First-principles data

WMo2Ge6 [Fmmm, #69], (100) facet, 4.7 Å film / PBEsol / near-Fermi-level density of states (DOS, window half-width ≈ 0.2 eV): 0.762 states/eV per atom
CdHg2STe2 [Cmc21, #36] / PET-OMat-S (machine-learned potential) (remark: without LO-TO splitting) / top zone-centre optical mode: 245 cm^-1
MgYAuAg [F-43m, #216], (110) facet, 9.7 Å film / PBEsol (remark: doubtful) / near-Fermi-level density of states (DOS, window half-width ≈ 0.2 eV): 0.757 states/eV per atom
SrSiO3 [Pm-3m], Mo substituting for Si, 1 in 8 / PBEsol (remark: doubtful: differences from other cells or methods may come from unequal k-meshes, smearings or other settings) / maximum atom-resolved spin moment: 1.111 Bohr magnetons
Nb2Ru [P-3m1, #164] / r²SCAN / cell volume per atom: 16.4 Å^3/atom
TiPt8 [I4/mmm, #139], Ge substitutional on Pt (Ge(Pt)) (next to 11 Pt and 1 Ti), 4.17% Ge / r2SCAN+SOC / near-Fermi-level density of states (DOS, window half-width ≈ 0.4 eV): 0.711 states/eV per atom
Mn12Cu11AuGa12 [P-62m] / LDA / near-Fermi-level density of states (DOS, window half-width ≈ 0.4 eV): 0.629 states/eV per atom / spin polarisation in the vicinity of the Fermi level: -32.45 % / maximum atom-resolved spin moment: 2.687 Bohr magnetons
HfPt2Au [P4/mmm], (110) surface, 4.9 Å film / PBEsol (remark: doubtful) / near-Fermi-level density of states (DOS, window half-width ≈ 0.2 eV): 0.372 states/eV per atom
MnFe [P-6m2] / r²SCAN / cell volume per atom: 10.1 Å^3/atom
Li2Cu2TiS4 [I-42m, #121], (001) facet, 22.5 Å film / PBEsol / γ_surf: 0.45 J/m2
Nb6CrGa2 [P31m, #157] / r²SCAN / unit-cell parameter a: 7.260 Å / unit-cell parameter c: 3.316 Å
BaCa4Zn [P4/mmm], (110) surface, 5.4 Å film / r2SCAN+SOC / calculated energy band gap: 0.00 eV
Gd2Sn2O7 [Fd-3m] / PBEsol+SOC (remark: doubtful) / maximum atom-resolved spin moment: 6.741 Bohr magnetons / maximum absolute site-resolved orbital moment m_orb: 0.017 Bohr magnetons; vs observed: ordered moment 6 μB (pyrochlore, for Gd, 0.1 K, powder neutron diffraction)
InAl5As6 [C2, #5] / EV93 / average high-frequency dielectric constant: 8.992 / directionally averaged long-wavelength refractive index: 2.999
BaFeP [P4/nmm, #129], neutral Ba monovacancy (V(Ba)), 24-atom cell, from the pure elements / TM (remark: doubtful: it includes the strain energy of another functional's geometry) / E_f: 2.35 eV
NaAsS2 [Cc, #9], neutral As-on-Na antisite defect (As(Na)), 32-atom cell, from the pure elements / HSE06 (remark: doubtful: it includes the strain energy of another functional's geometry) / E_f: 3.59 eV